According to r2SCAN, HfSnO4 in Cmmm (-2.4% [100] uniaxial strain) has a calculated band gap of 3.23 eV.
According to HSE03, Sc2Ge2S5 in P-3m1 has a calculated band gap of 1.24 eV.
According to PBEsol, MnTaC2 in Amm2 (lattice parameters set to MnVC2 values) has a calculated band gap of 0.00 eV.
According to PBEsol0, CdZn5Se6 in P3m1 has a calculated band gap of 2.75 eV. In experiments on CdZn5Se6 (alloy, F-43m), the band gap is 2.43 eV (295 K, free-exciton photoluminescence).
At the HSE06@PBE level, KLiSnN2 in P-4m2 (+1% equibiaxial strain in (100), other strain components zero) shows a calculated band gap of 1.46 eV.
At the GW (G0W0@PBE) level, ordered Sn0.5Ge0.5S in Pmc2_1 shows a calculated band gap of 1.18 eV.
According to PBEsol0, WS2 in P6_3/mmc (ε_biax = +0.8% in the (0001) plane) has a calculated band gap of 2.04 eV. When unstrained WS2 (layer-type, P63/mmc) is measured, the band gap is 1.35 eV.
At the HSE06 level, ordered Hf0.5Zr0.5S0.5Se1.5 in P3m1 (ε_biax = -1.5% in the (0001) plane) (remark: doubtful: the step to a band edge, which was taken from another method's bands, may not hold here) shows a calculated band gap of 0.64 eV.
According to HSE06@PBE, SrGa2Se4 in Cccm (-1.2% biaxial strain in the (010) plane) has a calculated band gap of 2.75 eV.
At the HSE06@PBE level, W2MoO9 in Cmmm (+1.2% [010] uniaxial strain) shows a calculated band gap of 1.84 eV.
According to HSE06@PBE, Ga2AlAs3 in P3m1 has a calculated band gap of 1.42 eV.
According to GLLB-SC, rhombohedral BaTiO3 in R3m (ε_biax = +3% in the (0001) plane) has a calculated band gap of 4.57 eV. In experiments on unstrained BaTiO3 (tetragonal perovskite), the band gap is 3.2 eV (approximate value).
According to PBEsol, t-ZrO2 has a calculated band gap of 3.97 eV. Experimentally, it has a band gap of 5.8 eV (tetragonal).
At the HSE06 level, a sheet of ZnGe2O3 shows a calculated band gap of 3.05 eV.
According to HSE06@PBE, In2Al2S5O in C2 ([100] axis strained by +2%, remaining dimensions unchanged) has a calculated band gap of 1.58 eV.
According to HSE06, an atomically thin sheet of Sc3In2GaSe6Te3 (remark: doubtful: the step to a band edge, which was taken from another method's bands, may not hold here) has a calculated band gap of 0.52 eV.
According to PBEsol, Hf2ZrGeO8 in Pmm2 (lattice parameters set to Hf2ZrNbO8 values) has a calculated band gap of 0.76 eV.
At the PBE0@PBE level, ordered In0.75Ga0.25Se0.75S0.25 in P3m1 (ε_biax = -1% in the (0001) plane) shows a calculated band gap of 1.94 eV.
According to GW (G0W0@PBE), tetragonal rutile SnO2 has a calculated band gap of 2.44 eV. When it is measured, the band gap is 3.6 eV (bulk).
At the revPBE level, SiGe in P-3m1 (+4.5% biaxial strain in the (0001) plane) shows a calculated band gap of 0.00 eV. In experiments on Si0.5Ge0.5 (alloy, amorphous), the optical gap is 1.43 eV (film, hydrogenated a-Si,Ge:H, about 50 at.% Ge, magnetron sputtered, Tauc plot).
According to HSE06@PBE, a sheet of W3S5Se (+2.25% uniaxial strain along a shortest lattice vector) has a calculated band gap of 2.14 eV.
At the HSE06@PBE level, MgCl2 in Cmcm shows a calculated band gap of 4.97 eV. Experimentally, MgCl2 (R-3m) has a band gap of 9.2 eV.
At the WC level, Li6CoMnN4 in I222 (ε_biax = -0.75% in the (001) plane) (remark: doubtful) shows a calculated band gap of 0.00 eV.
According to AM05, B2 AuZn (ε_biax = -2% in the (001) plane) has a calculated band gap of 0.00 eV. As measured, unstrained AuZn (CsCl type, Pm-3m) has a band gap of 0 eV (a metal, no gap).